DFT results

Ti3CN2 (Cmmm)
functional: PBEsol
volume: 9.5 Å³/atom

Zr2GeSiO8 (R3m)
functional: PBE
lattice constant a: 5.949 Å
lattice constant c: 29.25 Å
density: 2.284 g/cm³
mean distance to the nearest neighbour: 1.735 Å
shortest distance from Si to its first shell of neighbours: 1.637 Å
longest distance from Si to its first shell of neighbours: 1.644 Å

scandium orthoaluminate (Cm), (100) plane strained biaxially by +2%, remaining dimensions unchanged
functional: rigid-ion Morse (force field)
energy relative to the unstrained cell: 10.65 meV/atom
mean in-plane stress, positive in tension: 7.249 GPa

Ga5InAs3P3 (P3m1)
functional: WC
formation energy: -0.29 eV/atom

Ti2PdPtSi4 (Pm)
functional: MS2
computed band gap: 0.00 eV

cubic perovskite lead(II) zirconate
functional: PBEsol
mean electron effective mass: 0.27 m_e

Cu2HgSiO4 (P-3m1)
functional: PBE
remark: doubtful
net magnetic moment: 0.06 μB/atom

lead zirconate titanate 50/50 (Pmm2), -2.25% isotropic strain within the (001) plane
functional: PBE
energy relative to the unstrained cell: 4.090 meV/atom
mean in-plane stress, positive in tension: -1.841 GPa

2H-MoTe2 (P63/mmc), at 0.5 GPa
functional: LDA
lowest optical phonon at the zone centre (negative if imaginary): 32.74 cm⁻¹

WMo2 (P-3m1), +1.5% uniaxial strain along [0001]
functional: PBEsol
computed band gap: 0.00 eV

Mg5S4Se (R3m)
functional: PET-MAD-S 1.6 (machine-learned potential)
lowest optical phonon at the zone centre (negative if imaginary): 45.67 cm⁻¹

dimagnesium silicate (P-3m1), +2% uniaxial deformation along [0001]
functional: PBEsol
mean transverse strain: -0.466 %

VNbCN (R3m)
functional: PBE
formation energy: -0.78 eV/atom

VZrS4, sheet
functional: PBEsol
net magnetic moment: 0.16 μB/atom

Bi2Te2Se, sheet, +1.5% in-plane biaxial strain
functional: LDA
mean electron effective mass: 0.08 m_e

Al10MoW (P312), -2% isotropic strain within the (0001) plane
functional: PBE
density of states within about 0.4 eV of the Fermi level: 0.189 states/eV per atom

CrTaC2 (P-6m2), pressurized to 20 GPa
functional: r²SCAN+rVV10
density of states within about 0.2 eV of the Fermi level: 0.598 states/eV per atom
mean Fermi velocity: 3.909 10⁵ m/s

RuCo2Ni2Si10 (R3m)
functional: PBEsol
volume: 13.1 Å³/atom

Nb2LiKO6 (R32)
functional: WC
computed band gap: 1.85 eV

PrCd3 (R-3m), -1% isotropic strain within the (0001) plane
functional: LDA
largest spin moment on one atom: 2.205 μB

face-centered cubic columbium
functional: PBEsol
volume: 18.1 Å³/atom
lab value: Nb (Im-3m): volume = 17.98 Å³/atom (diffraction)

PbSiPAs (R3m), pressurized to 4 GPa
functional: rev-vdW-DF2
change in volume: -6.194 %

WSnO5 (I4mm)
functional: PBEsol
remark: doubtful
mean electron effective mass: 1.09 m_e

SnCoCuAg (F-43m)
functional: PBEsol
formation energy: 0.17 eV/atom